DFT results

Task: estimate the PBEsol result for LaLuNb2O8 [Cm] (biaxially strained by -2% in the (001) plane) (remark: without LO-TO splitting).
Answer: highest optical phonon frequency at Γ 847 cm-1

Task: estimate the r2SCAN result for LiAgGa2S4 [I-42m] (biaxially strained by +2.4% in the (001) plane).
Answer: energy difference ΔE with respect to the unstrained lattice 6.403 meV atom⁻¹ and mean in-plane stress (negative in compression) 2.015 GPa

Q: What does PBEsol give for cadmium metastannate (CdSnO3) [Pnma]?
A: The E_form is -1.48 eV/atom.

Task: estimate the PBEsol result for beta-SrCN2 [R-3m] (at 2 GPa).
Answer: lattice parameter a 3.891 Å, lattice parameter c 15.02 Å, crystallographic density Dx 3.229 g/cm^3, average nearest-neighbor distance 1.571 Å, shortest N–neighbor distance in the first coordination shell 1.235 Å and maximum first-shell N–neighbour separation r_max 1.235 Å
In experiments on SrCN2 (R-3m) at ambient pressure, a = 3.973, c = 15.028 Å (293 K, diffraction).

Q: What does r2SCAN give for scheelite-type strontium molybdate (biaxially strained by -0.75% in the (001) plane)?
A: The frequency of the lowest Γ-point optical mode (negative values denote imaginary frequencies) is 93.77 cm-1, the direction-averaged optical dielectric constant is 3.475, the long-wavelength refractive index n∞ averaged over polarisation directions is 1.864 and the refractive index difference ne − no is 0.005.
As measured, unstrained SrMoO4 (scheelite, I41/a) has a refractive index of 1.94 (single crystal).

Task: estimate the PBEsol result for SrAgSi3 [I4mm].
Answer: ρ(300 K) 19.5 μΩ·cm

Q: What does PBEsol give for Mg4GeSe2S3 [Cm]?
A: The electron band mass is 0.14 m₀.

Task: estimate the r²SCAN+D3(BJ) result for SbSF [Pnma].
Answer: average volume per atom 18.7 Å3/atom

Q: What does PET-OMAD-S (machine-learned potential) give for CuMgPtSb [F-43m]?
A: The average volume per atom is 16.7 Å3/atom.

Q: What does PET-OMAD-S (machine-learned potential) give for ordered Hf0.5Zr0.5B [Amm2]?
A: The average volume per atom is 12.9 Å3/atom.

Q: What does r2SCAN give for PtNiGe2Si2 [R-3m]?
A: The frequency of the lowest Γ-point optical mode (negative values denote imaginary frequencies) is 57.36 cm-1.

Task: estimate the PBEsol result for PdPtGe [P4/nmm].
Answer: bulk modulus K 185 GPa

Q: What does HSE12+SOC give for Mg3AuZn2 [P4/mmm] (remark: doubtful: the k-mesh, or the interpolation on it, may be too coarse)?
A: The density of states N(E) averaged over approximately EF ± 0.2 eV is 0.204 states/eV per atom.

Task: estimate the rMS-RPBEl result for CdRhNiPb [F-43m].
Answer: density of states N(E) averaged over approximately EF ± 0.2 eV 0.839 states/eV per atom and Fermi velocity averaged over the Fermi surface 4.156 10⁵ m/s

Q: What does r²SCAN+D3(BJ)-ATM give for MgSn2 [C2/m]?
A: The average volume per atom is 24.7 Å3/atom.

Task: estimate the PBEsol result for BaSrMnTeO6 [F-43m] (remark: not the ground state).
Answer: E_form -2.07 eV/atom